{"formula": "triclinic Sm2Hg2W3O12(SO4)", "sg": "#1", "xc": "r2SCAN+rVV10", "average volume per atom [Å³ per atom]": 15}
{"formula": "rhombohedral CdPdO3", "sg": "#148", "xc": "r2SCAN+rVV10", "average volume per atom [Å³ per atom]": 12}
{"formula": "rhombohedral PtTe3", "sg": "#166", "xc": "r2SCAN+rVV10", "average volume per atom [Å³ per atom]": 26}
{"formula": "monoclinic K4(O2)F2", "sg": "#12", "xc": "r2SCAN+rVV10", "average volume per atom [Å³ per atom]": 18}
{"formula": "BaSr3Ti2Ge2O12", "sg": "P4/mmm", "xc": "r2SCAN+rVV10", "average volume per atom [Å³ per atom]": 12}
{"formula": "Sr3Ca6Sn2GeS12", "sg": "P3m1", "xc": "r2SCAN+rVV10", "average volume per atom [Å³ per atom]": 24}
{"formula": "tetragonal Ba3CaRh4Ge4H4", "sg": "#123", "xc": "DFT (r2SCAN)", "average volume per atom [Å³ per atom]": 20}
{"formula": "zinc-blende cadmium selenide", "xc": "DFT (r2SCAN)", "average volume per atom [Å³ per atom]": 29, "measured": "CdSe (P63mc): volume 28.05 Å³/atom (diffraction)"}
{"formula": "cubic boron arsenide", "xc": "DFT (r2SCAN)", "average volume per atom [Å³ per atom]": 14, "measured": "volume 13.63 Å³/atom (diffraction)"}
{"formula": "BaAgCuSiTe4", "sg": "P31", "xc": "DFT (r2SCAN)", "average volume per atom [Å³ per atom]": 32}
{"formula": "B1 lutetium monotelluride", "xc": "DFT (PBEsol)", "average volume per atom [Å³ per atom]": 26, "measured": "volume 26.48 Å³/atom (diffraction)"}
{"formula": "Pb2Bi", "sg": "P-3m1", "xc": "DFT (r2SCAN)", "average volume per atom [Å³ per atom]": 31}
{"formula": "TiCd2Sb", "sg": "P4/nmm", "xc": "DFT (r2SCAN)", "average volume per atom [Å³ per atom]": 22}
{"formula": "hexagonal niobium diselenide", "sg": "#194", "xc": "vdW-DF-cx", "average volume per atom [Å³ per atom]": 21, "measured": "volume 21.44 Å³/atom (diffraction)"}
{"formula": "trigonal BaMgPbSb", "sg": "#164", "xc": "optB86b-vdW", "average volume per atom [Å³ per atom]": 34}
{"formula": "cubic nickel nitrate", "sg": "#205", "xc": "r2SCAN+U", "average volume per atom [Å³ per atom]": 11, "measured": "volume 10.85 Å³/atom (diffraction)"}
{"formula": "cubic Mn2FeSi", "sg": "#216", "xc": "DFT (r2SCAN)", "average volume per atom [Å³ per atom]": 11}
{"formula": "cubic Sc3WN", "sg": "#221", "xc": "DFT (r2SCAN)", "average volume per atom [Å³ per atom]": 17}
{"formula": "orthorhombic Na2AuSb", "sg": "#63", "xc": "r2SCAN+rVV10", "average volume per atom [Å³ per atom]": 25, "measured": "volume 25.62 Å³/atom (diffraction)"}
{"formula": "monoclinic Lu6Hf2V5Re3B32", "sg": "#6", "xc": "hybrid DFT (HSE06)", "average volume per atom [Å³ per atom]": 10}
{"formula": "PbI2", "sg": "P63/mmc", "xc": "HSE06+D3", "average volume per atom [Å³ per atom]": 40, "measured": "PbI2 (R-3m): volume 41.84 Å³/atom (diffraction)"}
{"formula": "cubic Y4AlS3", "sg": "#221", "xc": "DFT (r2SCAN)", "average volume per atom [Å³ per atom]": 23}
{"formula": "tetragonal Zn2SiAs2Se", "sg": "#119", "xc": "DFT (r2SCAN)", "average volume per atom [Å³ per atom]": 22}
{"formula": "monoclinic aluminum niobate", "sg": "#12", "xc": "DFT (r2SCAN)", "average volume per atom [Å³ per atom]": 12}